First-principles data

tetragonal Ca2PbN2 (I4/mmm) by PET-OMat-S (machine-learned potential) (remark: without LO-TO splitting) => ω_max(Γ) 489 cm^-1
hcp Sc by DFT (PBE) (remark: without LO-TO splitting) => ω_max(Γ) 230 cm^-1 [experiment: highest zone-centre phonon 230.5 cm⁻¹ (inelastic neutron scattering)]
tetragonal Ga2AlAs3 (I-4m2) by GFN1-xTB (tight binding) (remark: without LO-TO splitting) => ω_max(Γ) 334 cm^-1
ε-FeSi, under an applied pressure of 4.5 GPa by DFT (PBEsol) (remark: without LO-TO splitting) => ω_max(Γ) 494 cm^-1 [experiment: FeSi (cubic, P213) at ambient pressure: highest zone-centre phonon 466 cm⁻¹ (single crystal, 20 K, infrared reflectivity with Kramers-Kronig analysis)]
beta-Sn (I41/amd), at 1.5 GPa by DFT (PBEsol) (remark: without LO-TO splitting) => ω_max(Γ) 139 cm^-1 [experiment: Sn (β-Sn, I41/amd) at ambient pressure: highest zone-centre phonon 132.5 cm⁻¹ (Γ5 mode, neutron scattering)]
tetragonal ordered Sc0.75Al0.25N (I4/mmm) by PET-OMAD-S (machine-learned potential) (remark: without LO-TO splitting) => ω_max(Γ) 613 cm^-1
zinc-blende CdTe (F-43m), -1% biaxial strain in the (001) plane by DFT (PBEsol) (remark: without LO-TO splitting) => ω_max(Γ) 145 cm^-1 [experiment: unstrained CdTe (F-43m): highest zone-centre phonon 141 cm⁻¹ (Raman scattering)]
rock-salt HfN (Fm-3m) by rev-vdW-DF2 (remark: without LO-TO splitting) => ω_max(Γ) 502 cm^-1
zinc-blende GaAs by DFT (PBEsol) (remark: without LO-TO splitting) => ω_max(Γ) 263 cm^-1 [experiment: highest zone-centre phonon 269 cm⁻¹ (far-infrared ellipsometry)]
rock-salt SrTe by DFT (PBEsol) (remark: without LO-TO splitting) => ω_max(Γ) 119 cm^-1
tetragonal TaTiC2 (P4/mmm) by PET-OMAD-S (machine-learned potential) (remark: without LO-TO splitting) => ω_max(Γ) 654 cm^-1
GaAlSb2 (I-42d) by DFT (PBEsol) (remark: without LO-TO splitting) => ω_max(Γ) 313 cm^-1
trigonal NaGe2 (P-3m1), lattice fixed to that of SrGe2 by DFT (PBEsol) (remark: without LO-TO splitting) => ω_max(Γ) 235 cm^-1
C40 NbSi2 (P6422) by PET-OMAD-S (machine-learned potential) (remark: without LO-TO splitting) => ω_max(Γ) 377 cm^-1
cubic LaPb3 (Pm-3m) by DFT (PBEsol) (remark: without LO-TO splitting) => ω_max(Γ) 120 cm^-1
AgSn3 (P-3m1) by DFT (PBEsol) (remark: without LO-TO splitting) => ω_max(Γ) 124 cm^-1
SrZn5 (P6/mmm) by PET-OMAD-S (machine-learned potential) (remark: without LO-TO splitting) => ω_max(Γ) 213 cm^-1
ferroelectric LiTaO3 by DFT (PBEsol) (remark: without LO-TO splitting) => ω_max(Γ) 906 cm^-1
AlB2-type LuB2 by DFT (LDA) (remark: without LO-TO splitting) => ω_max(Γ) 722 cm^-1
AlB2-type NbB2 (P6/mmm), +2% uniaxial strain along [11-20], other dimensions held by DFT (r2SCAN) (remark: without LO-TO splitting) => ω_max(Γ) 783 cm^-1
zinc-blende AlAs (F-43m) by DFT (PBEsol) (remark: without LO-TO splitting) => ω_max(Γ) 349 cm^-1 [experiment: highest zone-centre phonon 363 cm⁻¹ (zinc blende, Raman)]
cubic TaWTi2 (F-43m) by DFT (r2SCAN) (remark: doubtful; without LO-TO splitting) => ω_max(Γ) 253 cm^-1
antifluorite Li2Te (Fm-3m) by PET-OMAD-S (machine-learned potential) (remark: without LO-TO splitting) => ω_max(Γ) 300 cm^-1
B2 RuAl, under an applied pressure of 5 GPa by DFT (PBE) (remark: without LO-TO splitting) => ω_max(Γ) 324 cm^-1